At the DFT-r2SCAN level, Hg3PtAu2Ir2Te6 (#63) shows a mean atomic volume of 25.4 Å³ per atom.

When K2SnO3 (Pnma) is measured, the volume is 17.66 Å³/atom (diffraction). According to DFT-r2SCAN, K2SnO3 (Pnma) has a mean atomic volume of 17.4 Å³ per atom.

At the HSEsol level, LiMg7Hg23BS32 (#1) shows a mean atomic volume of 23.7 Å³ per atom.

At the DFT-r2SCAN level, Se4S (#154) shows a mean atomic volume of 28.9 Å³ per atom.